{"formula": "ordered Hg0.5Zn0.5S", "sg": "Pna21", "xc": "HSE06 hybrid DFT", "theoretical E_g (direct) [eV]": 1.712}
{"formula": "SrScF5", "sg": "P-1", "case": "lattice fixed to that of SrAuF5", "xc": "HSE06 hybrid DFT", "theoretical E_g (direct) [eV]": 6.176}
{"formula": "MgPb2SSe2", "sg": "P-3m1", "xc": "r2SCAN meta-GGA", "theoretical E_g (direct) [eV]": 1.021}
{"formula": "Be2Hg2ZnS5", "sg": "I-4m2", "case": "-2.4% [110] uniaxial strain", "xc": "HSE06 hybrid DFT", "theoretical E_g (direct) [eV]": 2.019}
{"formula": "LiBeP", "sg": "P4/nmm", "case": "+1.5% [001] uniaxial strain", "xc": "HSE06@PBE", "theoretical E_g (direct) [eV]": 2.317}
{"formula": "SrTa2O6", "sg": "P4/mmm", "xc": "evGW0@PBEsol", "theoretical E_g (direct) [eV]": 4.474, "measured": "SrTa2O6 (orthorhombic, Pnma): band gap = 4.4 eV"}
{"formula": "Li2PbGeS3Se", "sg": "Cm", "case": "+2% (010) biaxial strain", "xc": "HSE06 hybrid DFT", "theoretical E_g (direct) [eV]": 2.993}
{"formula": "Sr2Ca2Mg2AsP3", "sg": "Cm", "xc": "TPSS", "theoretical E_g (direct) [eV]": 1.435}
{"formula": "yttrium indium oxide", "sg": "Pna21", "case": "lattice fixed to that of BiInO3", "xc": "AM05", "theoretical E_g (direct) [eV]": 2.296}
{"formula": "Ca3SnSe4", "sg": "P4/mmm", "case": "at 2 GPa", "xc": "HISS", "theoretical E_g (direct) [eV]": 0.662}
{"formula": "CsNaOsO4", "sg": "I-4", "case": "(100)-plane biaxial strain: -1.5%, cell clamped out of plane", "xc": "DSH", "theoretical E_g (direct) [eV]": 5.109}
{"formula": "cadmium telluride", "sg": "Pmmn", "xc": "HSE06 hybrid DFT", "theoretical E_g (direct) [eV]": 1.560, "measured": "CdTe (F-43m): band gap = 1.47 eV (300 K)"}
{"formula": "ordered Zn0.5Cd0.5At2", "sg": "P2221", "case": "[010], [001] shear strain component = +1.8%", "xc": "HSEsol", "theoretical E_g (direct) [eV]": 2.586}
{"formula": "B-Ta2O5", "sg": "C2/c", "case": "-1.5% biaxial strain in the (001) plane, other dimensions held", "xc": "HISS", "theoretical E_g (direct) [eV]": 5.884, "measured": "unstrained Ta2O5 (Amm2): band gap = 4.0 eV (powder, diffuse reflectance)"}
{"formula": "ordered In0.4Al0.6Sb", "sg": "R3m", "xc": "HISS", "theoretical E_g (direct) [eV]": 1.660}
{"formula": "orthorhombic antimony triselenide", "sg": "Pnma", "case": "-3% (010) biaxial strain", "xc": "sX-LDA", "theoretical E_g (direct) [eV]": 1.077, "measured": "unstrained Sb2Se3 (orthorhombic, Pnma): smallest direct gap = 1.17 eV (298 K)"}
{"formula": "Cd3Zn2STe4", "sg": "Imm2", "xc": "PBEsol0", "theoretical E_g (direct) [eV]": 2.068}
{"formula": "Sr2AlVO6", "sg": "Fm-3m", "xc": "SCAN0", "theoretical E_g (direct) [eV]": 3.769}
{"formula": "Mg2Zn3S2Se3", "sg": "R3m", "xc": "r²SCAN50", "theoretical E_g (direct) [eV]": 5.366}
{"formula": "Ca4TiN4", "sg": "P-1", "xc": "HSE06 hybrid DFT", "theoretical E_g (direct) [eV]": 2.643}
{"formula": "quartz-type germania", "case": "-1.6% [1-100] uniaxial strain", "xc": "DFT-LDA", "theoretical E_g (direct) [eV]": 3.478, "measured": "unstrained GeO2 (hexagonal, quartz type, P3121): band gap = 6.6 eV"}
{"formula": "In5AlP4As2", "sg": "P3m1", "xc": "HSE12s", "theoretical E_g (direct) [eV]": 1.108}
{"formula": "rock-salt barium oxide", "xc": "GGA-PBEsol", "theoretical E_g (direct) [eV]": 1.832, "measured": "smallest direct gap = 3.98 eV (NaCl type, single crystal, 2 K, direct gap at X point)"}
{"formula": "BaCu2GeS4", "sg": "P3121", "xc": "HSE06 hybrid DFT", "theoretical E_g (direct) [eV]": 2.415, "measured": "band gap = 2.49 eV (UV-vis diffuse reflectance)"}